First-principles data

At the optB88-vdW level, ordered W0.5Mo0.5O3 in Pm (remark: doubtful) shows a CBM effective mass of 0.76 m0.

At the DFT (r2SCAN) level, Ni5AuZn6 in Pmmm (+2% biaxial strain in the (100) plane) shows an electronic density of states near the Fermi level (within about 0.4 eV) of 0.343 states/eV per atom.

According to revPBE, LiSr3TaO6 in R-3c has an average volume per atom of 14.9 Å^3/atom.

At the Tersoff (force field) level, SiO2 in Pna2_1 (-2.25% uniaxial strain along [001], other dimensions held) shows a strain energy per atom of 2.870 meV atom⁻¹ and a σ_uniaxial (tensile > 0) of -2.610 GPa.

At the DFT (r2SCAN) level, ScInSiGeO7 in P1 shows an average volume per atom of 12.3 Å^3/atom.

When unstrained LuH2 (Fm-3m) is measured, the highest zone-centre phonon is 1200 cm⁻¹ (powder, Raman spectroscopy). At the PET-OMat-S (machine-learned potential) level, fluorite-type LuH2 in Fm-3m (-1% biaxial strain in the (001) plane) (remark: without LO-TO splitting) shows an ω_max(Γ) of 1196 cm-1.

At the rev-vdW-DF2 level, ordered HfS0.25Se1.75 in P3m1 (-1% biaxial strain in the (0001) plane) shows an average volume per atom of 24.4 Å^3/atom.

At the DFT-PBE level, Al2GaP3 in Cc shows an average volume per atom of 21.1 Å^3/atom.